Calculated properties

## V17Au3Sn6 (P31m)
PBE results
net magnetic moment: 0.06 μB per atom

## EuPtAlZn2 (Imm2)
PBEsol results
net magnetic moment: 1.37 μB per atom

## RuNbO4 (Cmmm), shear strain of +1.5% between the [001] and [010] directions
AM05 results
net magnetic moment: 0.14 μB per atom

## CoNiO4, two-dimensional crystal, uniaxially strained by +1% along a shortest lattice vector
PBEsol results
net magnetic moment: 0.17 μB per atom

## PtNi7 (C2/m)
r2SCAN results
net magnetic moment: 0.67 μB per atom

## LiRh3Ni2O8 (Cm)
PBE+U results
net magnetic moment: 0.00 μB per atom

## CoAg2Al5 (P-3m1), under uniaxial strain of +0.8% in the [0001] direction
MS2 results
net magnetic moment: 0.13 μB per atom

## Zr3VN4 (Pm-3m), (001) in-plane biaxial strain of +1%
PBEsol results
net magnetic moment: 0.00 μB per atom

## MnFePd3Ni3 (P4mm), -0.5% biaxial strain in the (001) plane
LDA results
net magnetic moment: 1.14 μB per atom

## MnNbSn2 (P2_1)
PBEsol results
net magnetic moment: 0.67 μB per atom

## Ca2CuFe2O5 (Cmmm)
r2SCAN results
net magnetic moment: 0.00 μB per atom

## M'-GdTaO4, (100) in-plane biaxial strain of +3%
PBEsol results
net magnetic moment: 1.17 μB per atom
experimental value: unstrained GdTaO4 (C2/c): saturation moment per atom = 1.147 μB (powder, saturating magnetisation at 2 K and 9 T)

## WMnO4 (Cmmm)
PBE results
net magnetic moment: 0.74 μB per atom

## Hf3CrMn2 (Fd-3m)
PBE results
net magnetic moment: 0.14 μB per atom

## Ba2CrFeO5 (Cc)
PBE+U results
net magnetic moment: 0.00 μB per atom

## Cu2F3 (R-3c)
r2SCAN results
net magnetic moment: 0.20 μB per atom

## Cs2AuCoF6 (Fm-3m), using the Cs2AgCoF6 cell parameters
PBEsol results
net magnetic moment: 0.28 μB per atom

## RbFeF3 (Pm-3m)
LDA results
remark: not the ground state
net magnetic moment: 0.00 μB per atom
experimental value: RbFeF3 (phase not stated): saturation moment per atom = 0.103 μB (1.46 K, weak spontaneous moment)

## K2MnGe2O6 (C222_1)
r2SCAN results
net magnetic moment: 0.45 μB per atom

## CoNiB (Fmmm)
r2SCAN results
net magnetic moment: 0.43 μB per atom

## Sc5NiN6 (P-3m1)
r2SCAN results
net magnetic moment: 0.08 μB per atom

## Li3Cr2O5 (Cm)
r2SCAN results
net magnetic moment: 0.50 μB per atom

## NiAs-type CrTe, +2% strain along [11-20], no Poisson relaxation
optB88-vdW results
net magnetic moment: 1.98 μB per atom
experimental value: unstrained CrTe (P63/mmc): saturation moment per atom = 1.25 μB (0 K)

## CsVBr3 (P6_3/mmc), (10-10) in-plane biaxial strain of +4.5%
PBE results
remark: not the ground state
net magnetic moment: 0.60 μB per atom